First-principles data

In experiments on Mg3Bi2 (P-3m1), the formation enthalpy is -0.317 eV/atom. When α-magnesium bismuthide is calculated with revPBE, the formation energy from the elements is -0.2 eV/atom.
As measured, In2Li2SiSe6 (Cc) has a volume of 25.07 Å³/atom (296 K, diffraction). When monoclinic In2Li2SiSe6 (space group Cc, no. 9) is calculated with revPBE, the mean atomic volume is 28 Å³/atom.
We ran DFT-r2SCAN on LaOs2 (space group P63/mmc) and found that its formation energy from the elements is -0.1 eV/atom.
Experimentally, HfN (Fm-3m) has a = 4.52 Å (experimental value quoted from Structure Reports). We ran revPBE+D3 on rock-salt HfN (space group Fm-3m) and found that its unit cell dimension a is 4.508 Å.
In the lab, NiP2 (C2/c) shows an optical gap of 0.73 eV (298 K). We ran r2SCAN+rVV10 on monoclinic NiP2 (space group C2/c) and found that its calculated minimum vertical gap between the valence and conduction bands is 0.48 eV.
We ran BLYP on tetragonal europium diselenide (EuSe2) (space group I4/mcm, no. 140) and found that its mean atomic volume is 28 Å³/atom.
Measurements on CuBaSeF (P4/nmm) find a band gap of 3.0 eV (P4/nmm, 298 K, bulk, undoped). When tetragonal CuBaSeF (space group P4/nmm, no. 129) is calculated with DFT-HSE06, the calculated bandgap energy is 2.6 eV.
In the lab, LuVO4 (I41/amd) shows a band gap of 3.8 eV (single crystal). We ran HSEsol on zircon-type lutetium orthovanadate and found that its calculated bandgap energy is 4.6 eV.
Measurements on SnBaS2 (P21/c) find a = 6.092, b = 12.162, c = 6.246 Å (monoclinic, P21/c setting, powder XRD, on the paper's own axes). When monoclinic SnBaS2 (space group P21/c, no. 14) is calculated with r2SCANh, the unit cell dimension a is 6.132 Å, the b lattice parameter is 12.318 Å, the unit-cell edge length c is 6.305 Å and the beta is 96.36 °.
When Tb (P63/mmc) is measured, the volume is 32.13 Å³/atom (diffraction). We ran vdW-DF3-opt2 on hcp terbium (space group P63/mmc, no. 194) and found that its mean atomic volume is 31 Å³/atom.
When Ba3NiTa2O9 (space group P-3m1) is calculated with DFT-HSE06 (remark: in its own antiferromagnetic order), the magnetization M is 0.0 μ_B/atom.
Experimentally, InSb (F-43m) has a volume of 33.85 Å³/atom (diffraction). We ran r2SCAN+rVV10 on zinc-blende InSb (space group F-43m) and found that its mean atomic volume is 35 Å³/atom.